Experiment gives Ag2Cs2Te4Zr (C222) a volume of 35.74 Å³/atom (diffraction). When Ag2Cs2Te4Zr in C222, #21 is calculated with DFT-PBE, the V/N is 38.3 Å^3/atom.
When AlB2CrO6 in R-3, #148 is calculated with r2SCAN+U, the V/N is 8.3 Å^3/atom.
When ScSbSe3 in Pnma is calculated with r2SCAN+rVV10, the V/N is 26.2 Å^3/atom.
When AgTe2Tm in P-3m1, #164 is calculated with HSEsol, the V/N is 27.2 Å^3/atom.
We ran DFT-r2SCAN on N3Ta2Zn in Cm, #8 and found that its V/N is 10.4 Å^3/atom.
When Ag2MnO3 in R-3m is calculated with r2SCAN+U, the V/N is 13.8 Å^3/atom.
We ran DFT-PBE on Au3Bi2Pd in R-3m, #166 and found that its V/N is 21.5 Å^3/atom.
In the lab, Ag3Sb (Pmm2) shows a volume of 18.93 Å³/atom (diffraction). When Ag3Sb in Fm-3m, #225 is calculated with DFT-r2SCAN, the V/N is 19.8 Å^3/atom.
When Na2PdF4 in P4/mmm is calculated with r2SCAN+rVV10, the V/N is 13.4 Å^3/atom.
We ran DFT-r2SCAN on Na2Sn3 in P4_132, #213 and found that its V/N is 29.3 Å^3/atom.
We ran DFT-r2SCAN on RbAg3O2 in Cccm and found that its V/N is 23.3 Å^3/atom.
When LaNiPt4 in P6/mmm is calculated with DFT-r2SCAN, the V/N is 17.8 Å^3/atom.
When AsAu2Rb in I4_1/amd, #141 is calculated with DFT-r2SCAN, the V/N is 33.6 Å^3/atom.
We ran DFT-r2SCAN on lithium cesium tungstate (CsLiWO4) in P2/c, #13 and found that its V/N is 15.7 Å^3/atom.
We ran r2SCAN+U on Co6FeLi13O20 in Cm, #8 and found that its V/N is 8.0 Å^3/atom.
We ran DFT-PBE on SmNi2Ge2 in I4/mmm and found that its V/N is 16.7 Å^3/atom.
Experimentally, HgTe (F-43m) has a volume of 33.85 Å³/atom (diffraction). We ran r2SCAN+D4 on mercury(II) telluride (HgTe) in P6_3/mmc, #194 and found that its V/N is 28.3 Å^3/atom.
We ran DFT-r2SCAN on rubidium hexafluoroniobate(V) (RbNbF6) in Fm-3m, #225 and found that its V/N is 26.2 Å^3/atom.
When irarsite (AsIrS) in P2_13, #198 is calculated with DFT-r2SCAN, the V/N is 16.4 Å^3/atom.
We ran DFT-r2SCAN on AgC3K3N3 in P-1, #2 and found that its V/N is 26.8 Å^3/atom.
We ran r2SCAN+U on MgMnO6Si2 in C2/c, #15 and found that its V/N is 11.4 Å^3/atom.
When La2CuRuO6 in P21/c is calculated with DFT-r2SCAN, the V/N is 12.6 Å^3/atom.
When CoHf2SbTe2 in R3m, #160 is calculated with r2SCAN+rVV10, the V/N is 25.3 Å^3/atom.
When CsSiTe3 in Cc, #9 is calculated with r2SCAN+rVV10, the V/N is 38.1 Å^3/atom.
We ran DFT-r2SCAN on Cu3BO3 in R32 and found that its V/N is 10.2 Å^3/atom.
When BiCaNa in P4/nmm, #129 is calculated with r2SCAN+rVV10, the V/N is 35.7 Å^3/atom.
When AlPt3Sc3Si2 in P-62m, #189 is calculated with DFT-PBE, the V/N is 16.7 Å^3/atom.
When F4LiTl in P2_12_12, #18 is calculated with DFT-PBE, the V/N is 13.7 Å^3/atom.
As measured, BaRuO3 (R-3m) has a volume of 13.78 Å³/atom (diffraction). When 4H-barium ruthenium trioxide in P6_3/mmc, #194 is calculated with DFT-r2SCAN, the V/N is 13.7 Å^3/atom.
When FePd3H in Pm-3m is calculated with DFT-r2SCAN, the V/N is 12.1 Å^3/atom.
When Co3Fe5 in R-3m, #166 is calculated with DFT-r2SCAN, the V/N is 11.4 Å^3/atom.
As measured, V2O5 (Pmmn) has a volume of 12.91 Å³/atom (diffraction). We ran DFT-r2SCAN on V2O5 in Fdd2 and found that its V/N is 19.4 Å^3/atom.